{"formula": "ω-hafnium", "xc": "LDA (VWN)", "density of electronic states g(E) within roughly 0.2 eV on either side of the Fermi level [states/eV per atom]": 0.890}
{"formula": "BaMg2Pb", "sg": "No. 123", "xc": "LAK", "average volume per atom [Å3/atom]": 34}
{"formula": "Ta2MnFe", "sg": "P4/mmm", "xc": "PBEsol", "density of electronic states g(E) within roughly 0.2 eV on either side of the Fermi level [states/eV per atom]": 0.661, "Fermi velocity averaged over the Fermi surface [10⁵ m/s]": 3.680, "spin polarisation near the Fermi level [%]": 57.74, "largest atomic spin magnetic moment [Bohr magnetons]": 0.939}
{"formula": "Au2Cl3P3Ta2", "sg": "No. 38", "xc": "PBE", "remark": "doubtful", "mean distance between the gold site and the 4 closest atoms [Å]": 2.572}
{"formula": "Mo4W3", "sg": "No. 160", "xc": "EAM (force field)", "stiffness matrix element C44 [GPa]": 142.0, "Poisson's ratio (Voigt–Reuss–Hill average)": 0.298, "longitudinal wave velocity of the polycrystalline aggregate [km s⁻¹]": 5.836, "polycrystalline transverse sound velocity [km s⁻¹]": 3.132, "θD from the mean sound velocity [K]": 414.7}
{"formula": "FeKTe2", "sg": "No. 15", "xc": "MS2", "magnetic moment per atom [μB/atom]": 0.0}
{"formula": "layered lithium cobalt oxide", "sg": "No. 166", "experimental value": "volume 8.06 Å³/atom (diffraction)", "xc": "PBEsol", "average volume per atom [Å3/atom]": 8}
{"formula": "D03 AlCu3", "xc": "LAK", "average volume per atom [Å3/atom]": 13}
{"formula": "antifluorite magnesium stannide", "sg": "No. 225", "case": "pressurized to 3 GPa", "experimental value": "Mg2Sn (antifluorite, Fm-3m) at ambient pressure: highest zone-centre phonon 221 cm⁻¹ (ceramic, 300 K, Raman spectroscopy)", "xc": "CHGNet 0.3.0 (machine-learned potential)", "remark": "without LO-TO splitting", "highest phonon wavenumber at q = 0 (without LO–TO splitting) [cm-1]": 211}
{"formula": "CSi6", "sg": "No. 160", "xc": "PET-OMat-S (machine-learned potential)", "average volume per atom [Å3/atom]": 17}
{"formula": "SrHf7", "sg": "Pmm2", "case": "+2.25% biaxial strain in the (001) plane", "xc": "BLYP", "average volume per atom [Å3/atom]": 26}
{"formula": "ordered SnS1.25Se0.75", "case": "2D sheet", "xc": "PW91", "remark": "doubtful", "electron affinity χ [eV]": 5.1}
{"formula": "HfSe8SnZr2", "sg": "No. 8", "case": "at the lattice parameters of HfZr2SnS8", "xc": "PBE+D3(BJ)", "density of electronic states g(E) within roughly 0.4 eV on either side of the Fermi level [states/eV per atom]": 0.206}
{"formula": "C4Hf3V3", "sg": "No. 156", "xc": "PBE", "calculated bandgap [eV]": 0.0}
{"formula": "Ge4SSe2Te", "sg": "No. 6", "xc": "PBE", "calculated bandgap [eV]": 0.6}
{"formula": "zinc-blende cadmium telluride", "case": "-1.5% isotropic strain within the (001) plane", "xc": "r2SCAN", "energy relative to the unstrained structure [meV atom⁻¹]": 2.255, "mean biaxial stress (tension positive) [GPa]": -0.614}